Computed values

PBE0@PBE gives InPS4 in I-4 (-1% biaxial strain in the (001) plane) a calculated band gap of 4.1 eV. Measurements on unstrained InPS4 (I-4) find a band gap of 3.44 eV.

MS2 predicts that NaCl-type InSb has a calculated band gap of 0.0 eV. When InSb (ZnS type, F-43m) is measured, the band gap is 0.17 eV (298 K).

PBE0@PBE gives Ba2F12TaY in C222 a calculated band gap of 8.1 eV.

DFT-PBEsol gives MnFe2 in Cmme (+2.4% biaxial strain in the (100) plane, other dimensions held) a calculated band gap of 0.0 eV.

PBE0 gives MgO2Zn in R3m (+1.2% biaxial strain in the (0001) plane) a calculated band gap of 4.0 eV. In the lab, Mg0.5Zn0.5O (alloy) shows a band gap of 4.5 eV (film, metastable solid solution).

vdW-DF-cx gives ZrVSi2 in Immm (on the lattice of TiVSi2) a calculated band gap of 0.0 eV.

r²SCAN+rVV10 predicts that PbSeO3 in P21/m has a calculated band gap of 3.5 eV. In experiments on it, the band gap is 3.17 eV.

HSEsol gives YGa2N3 in C2/c (on the lattice of YSc2N3) a calculated band gap of 1.7 eV.

GW (G0W0@PBEsol) gives C2Cs2Pt in P-3m1 a calculated band gap of 1.8 eV.

hybrid DFT (HSE06) predicts that CO4Si in P-3m1 has a calculated band gap of 3.8 eV.

TPSS predicts that CuKS3Zr in Cmcm (+1% biaxial strain in the (100) plane) has a calculated band gap of 0.7 eV. When unstrained CuKS3Zr (Cmcm) is measured, the band gap is 1.4 eV (powder, diffuse reflectance).

hybrid DFT (HSE06) gives O3-NaO2Rh in R-3m (-0.75% biaxial strain in the (0001) plane) a calculated band gap of 3.3 eV. Experimentally, unstrained NaO2Rh (R-3m) has a band gap of 1.8 eV (298 K, UV-vis diffuse reflectance).

DFT (LDA) gives CdO4Y2 in I4/mmm (at 4 GPa) a calculated band gap of 0.0 eV.

HSE06@PBE predicts that GeHf2O8Zr in Amm2 has a calculated band gap of 4.0 eV.

GW (G0W0@PBE) predicts that C2SiTi in P3m1 has a calculated band gap of 1.4 eV.

DFT (r2SCAN) predicts that CaMnSi in P4/nmm (-0.75% uniaxial strain along [001]) has a calculated band gap of 0.0 eV.

DFT (LDA) gives Al2As3In in C222 a calculated band gap of 1.0 eV.

GW (G0W0@PBE) gives Ga4SSe3 in P3m1 a calculated band gap of 1.9 eV.

optB86b-vdW gives Bi2Ca2Zn in Ibam a calculated band gap of 0.0 eV.

DFT (LDA) predicts that α-CaF2 (+0.75% uniaxial strain along [110]) has a calculated band gap of 6.9 eV. Experiment gives unstrained CaF2 (Fm-3m) an optical gap of 11.11 eV (single crystal, synchrotron normal-incidence reflectance).

hybrid DFT (HSE06) gives zinc blende MgS a calculated band gap of 4.6 eV.

DFT (r2SCAN) gives high-temperature clinoenstatite (MgO3Si) in C2/c (-1.5% biaxial strain in the (001) plane) a calculated band gap of 5.6 eV. In the lab, unstrained MgO3Si (enstatite, Pbca) shows a band gap of 8.8 eV (300 K, normal-incidence specular reflectance).

BLYP gives HfO8Ti2V in Pm (+2.4% uniaxial strain along [100], other dimensions held) a calculated band gap of 0.3 eV.

HSE06@PBE predicts that HgK2O2 in I4/mmm has a calculated band gap of 3.6 eV.

GLLB-SC gives Mo2SeS3 in P3m1 (+1.6% biaxial strain in the (0001) plane) a calculated band gap of 0.8 eV. In experiments on Mo2SeS3 (alloy, P63/mmc), the optical gap is 1.79 eV (1 layer, photoluminescence).

r²SCAN+rVV10 gives SnZrWTe6 in P3m1 a calculated band gap of 0.0 eV.

PBEsol0 predicts that AgBaNaSe4Sn in C2 (at 1 GPa) has a calculated band gap of 2.2 eV.

PBE0@PBE predicts that S3SeZr2 in P3m1 has a calculated band gap of 2.0 eV.

r²SCANh predicts that Ba2O6SnTi in Fm-3m has a calculated band gap of 4.5 eV.

LAK gives SrAgSH in P4/nmm (on the lattice of SrAgSF) a calculated band gap of 2.1 eV.

hybrid DFT (HSE06) predicts that β-N4Si3 has a calculated band gap of 5.8 eV. As measured, N4Si3 (amorphous) has a band gap of 5.0 eV (298 K).

GW (G0W0@PBE) gives BaCdFP in P4/nmm a calculated band gap of 1.9 eV.